We ran DFT (PBEsol) on BaCd2 (Cmmm) (lattice fixed to that of BaAg2) and found that its average nearest-neighbor distance ⟨d_NN⟩ is 3.009 angstrom and its ⟨d⟩ from the Cd site to its 3 NNs is 2.770 angstrom.
When antimony trioxide (Sb2O3) (P63mc) is calculated with MS-B86bl, the electron effective mass m* is 0.43 mₑ.
When Fe3Ni7 (C2/m) (+4.5% biaxial strain in the (001) plane, other dimensions held) is calculated with hybrid DFT (HSE06), the net spin moment is 1.57 μB/atom. When unstrained Fe0.3Ni0.7 (alloy, Fm-3m) is measured, the saturation moment per atom is 1.26 μB (magnetisation).
When antimony pentachloride (SbCl5) (P21/c) (at p = 1 GPa) is calculated with rVV10, the calculated bandgap is 1.22 eV.
We ran DFT (r2SCAN) on inverse Heusler Mn2CoGe (remark: doubtful: the run may have ended in a false, metastable or unconverged electronic or spin state) and found that its volume is 13.2 Å^3/atom.
We ran DFT (PBEsol) on HfMnRhCo (F-43m) and found that its lowest zone-center optical phonon frequency (negative if imaginary) is 177.4 1/cm.
We ran r2SCAN+rVV10 on C6H3Cl3 (C2/c) (at 3 GPa) and found that its direction-averaged hole mass m_h (harmonic mean) is 1.410 mₑ.
We ran HSE06@PBE on K4ZnAsP (R3m) and found that its calculated direct band gap is 1.526 eV.
When Hf2TaNiSi4 (Pmm2) is calculated with DFT (r2SCAN), the calculated bandgap is 0.00 eV.
When Ta3TiMn8Ga4 (Pm-3m) is calculated with DFT (PBEsol), the density is 10.48 g/cm^3, the average nearest-neighbor distance ⟨d_NN⟩ is 2.557 angstrom, the unit-cell edge length a is 5.920 angstrom and the ⟨d⟩ from the Ga site to its 8 NNs is 2.563 angstrom.
We ran MACE-MPA-0 (machine-learned potential) on Mg4SnSe5 (R-3m) and found that its volume is 22.3 Å^3/atom.
When hexagonal GST (P-3m1) ([1-100], [0001] shear strain component = +4.5%) is calculated with r2SCAN+rVV10 (remark: doubtful: the k-mesh, or the interpolation on it, may be too coarse), the D(E) averaged from about 0.2 eV below to about 0.2 eV above E_F is 0.102 states/eV per atom.
When Cu2HgGeSeTe3 (Cm) is calculated with rSCAN (remark: doubtful: it includes the strain energy of another functional's geometry), the formation energy is -0.18 eV atom⁻¹.
We ran r2SCAN+D3(BJ) on cadmium gallate (CdGa2O4) (R3m) and found that its volume is 11.3 Å^3/atom.
When AgCd5 (I4/mcm) is calculated with DFT (PBEsol) (remark: doubtful: the cell is unstable against strain in DFT), the C11 is 60.75 GPa, the C12 is 78.27 GPa, the C13 is 40.92 GPa, the C33 is 141.2 GPa and the C44 is 23.27 GPa.
We ran PET-OMAD-S (machine-learned potential) on PdPtLiZn (I4/mmm) (on the lattice of PdPtAuZn) and found that its C44 is 45.63 GPa, its ν_H is 0.274, its longitudinal sound speed in the polycrystalline material is 3.201 km s⁻¹, its transverse sound velocity v_t of the polycrystalline aggregate is 1.785 km s⁻¹ and its Debye temperature (elastic) is 241.0 K.
We ran PBE0 on In2GaAlP4 (R3m) ((0001) plane strained biaxially by +1.6%, remaining dimensions unchanged) and found that its calculated bandgap is 2.23 eV. In the lab, unstrained Al0.25Ga0.25In0.5P (alloy, F-43m) shows a band gap of 2.25 eV (disordered alloy, at direct-indirect crossover composition).
We ran DD-r2SCANH+SOC on Hg2Zn5S7 (I-4m2) and found that its calculated bandgap is 2.09 eV.
When NiRh7Pd2 (C2) (+1.6% biaxial strain in the (001) plane, other dimensions held) is calculated with DFT (r2SCAN), the D(E) averaged from about 0.2 eV below to about 0.2 eV above E_F is 1.403 states/eV per atom, the spin polarization ratio near the Fermi energy is -1.95 % and the max. atomic spin moment m_s is 1.016 μ_B.
When In3Ga4P6As (Cm) is calculated with hybrid DFT (HSE06), the calculated direct band gap is 1.790 eV.
We ran DFT (PBEsol) on Mo3Pt5 (Pmm2) (uniaxial strain ∥ [100]: +1.2%) and found that its volume is 15.1 Å^3/atom.
We ran DFT (r2SCAN) on La2CuIrAs2O2 (P-4m2) (biaxial ε_∥ = -4.5%, (001) plane) and found that its lattice strain Δd/d_0 of the (001) planes is 6.280 %.
We ran MS1 on triuranium octoxide (U3O8) (Cmmm) (biaxial ε_∥ = +0.75%, (010) plane) (remark: doubtful) and found that its D(E) averaged from about 0.4 eV below to about 0.4 eV above E_F is 0.396 states/eV per atom and its spin polarization ratio near the Fermi energy is 93.36 %.
We ran EAM (force field) on Pt2Ag5Au5 (Pmmm) ([010] axis strained by +2%, remaining dimensions unchanged) and found that its strain energy is 3.358 meV/atom and its axial stress under uniaxial loading (tensile positive) is 3.161 GPa.